Simulation summary

Compound & Space group & Case & Theory & Remark & Result & experiment \\
\hline
eta-MgZn2 & P63/mmc & - & r2SCAN meta-GGA & - & upper limit of the phonon spectrum 269 cm⁻¹; ⟨ω$_{ph}$⟩ 157 cm⁻¹; Θ$_D$ from the first moment of the phonon DOS 300 K; widest gap in the phonon density of states 0 cm⁻¹; ZPVE 29.1 meV per atom; gravimetric heat capacity at constant volume (298 K) 0.458 J g⁻¹ K⁻¹ & - \\
CaLaAlO$_4$ & I4mm & absolute temperature 300 K & r2SCAN meta-GGA & - & κ$_{lat}$ 6.8 W/mK; isotopically pure κ$_{ph}$ 6.8 W/mK; lattice thermal conductivity κ$_L$ for 100 nm grains 4.9 W/mK; lattice thermal diffusivity 2.5 mm²/s; C$_V$/V 2.68 MJ/(m³ K); heat-capacity-weighted anharmonic linewidth (% of frequency) 2.9 & - \\
La3Mg2Sb3O14 & R-3m & - & r2SCAN meta-GGA & - & formation energy -2.68 eV/atom & - \\
Li$_5$NBr$_2$ & Immm & - & r2SCAN meta-GGA & - & upper limit of the phonon spectrum 687 cm⁻¹; maximum ω$_{LO}$(Γ) 687 cm⁻¹; ⟨ω$_{ph}$⟩ 291 cm⁻¹; Θ$_D$ from the first moment of the phonon DOS 559 K; widest gap in the phonon density of states 14 cm⁻¹; ZPVE 54.2 meV per atom & - \\
layered double perovskite Cs$_4$Bi$_2$CdCl$_{12}$ & - & - & r²SCAN+rVV10 & - & calculated SOC-corrected band gap 2.90 eV & optical gap = 3.2 eV (powder, diffuse reflectance) \\
LiCaAs & Pnma & absolute temperature 300 K & r2SCAN meta-GGA & - & lattice thermal conductivity along the a axis 5.7 W/mK; lattice thermal conductivity κ$_l$ in the b direction 6.3 W/mK; lattice thermal conductivity along [001] 4.1 W/mK & - \\
KSr(BH$_4$)$_3$ & Pna2$_1$ & - & r2SCAN meta-GGA & - & total (electronic + ionic) dielectric constant 6.8 & - \\
dicalcium ruthenate (Ca$_2$RuO$_4$) & Pbca & - & r2SCAN meta-GGA & - & pressure derivative of the highest mode frequency 4.5 cm-1/GPa; Grüneisen parameter of the highest-frequency mode 0.90; minimum mode Grüneisen parameter γ$_{min}$ (ω ≥ 50 cm-1) -0.8; bulk modulus B 136 GPa & - \\
Y$_6$MnSn$_2$S$_{14}$ & P3 & - & r2SCAN meta-GGA & without LO-TO splitting & highest Γ-point phonon frequency 393 cm⁻¹ & - \\
PrBS$_3$ & Pna2$_1$ & - & r2SCAN meta-GGA & - & k²_max (thickness-shear mode) 3.2 %; highest e$_{31}$,f under substrate clamping 0.37 C/m²; maximum energy harvesting figure of merit 1.3 GPa & - \\
Cd4TeSeS2 & I-42m & electrons & HSE06+SOC & - & 600 K Seebeck coefficient when doped to 1e+18 carriers per cubic centimeter -331 μV/K; 600 K Seebeck coefficient when doped to 1e+19 carriers per cubic centimeter -152 μV/K; 600 K Seebeck coefficient when doped to 1e+20 carriers per cubic centimeter -47 μV/K & - \\
L-antimony(III) oxyfluoride & Pnma & absolute temperature 300 K & r²SCAN+rVV10 & - & κ$_{lat}$ 3.0 W/mK; isotopically pure κ$_{ph}$ 3.0 W/mK; lattice thermal conductivity κ$_L$ for 100 nm grains 2.6 W/mK; lattice thermal diffusivity 1.4 mm²/s; C$_V$/V 2.13 MJ/(m³ K); heat-capacity-weighted anharmonic linewidth (% of frequency) 4.0 & - \\